DFT results

Within r2SCAN meta-GGA, La₃GdW₆O₂₄ (P1, #1) is found to have a formation energy of -2.8 eV per atom.
NaInSi₂O₆ (C2/c, #15) was studied in HSE06 hybrid DFT, where its volume equals 12 Å³ per atom. In experiments on NaInSi2O6 (C2/c), the volume is 11.59 Å³/atom (diffraction).
CoNiSn (P63/mmc) was studied in r2SCAN meta-GGA, where its formation energy equals 0.0 eV per atom.
CoSi4 (P3121) was studied in r2SCAN meta-GGA, where its density equals 4.17 g/cm³, its energy above competing phases equals 167 meV/atom, its cohesive energy equals 4.75 eV/atom and its states at Fermi level equals 0.29 per eV per atom.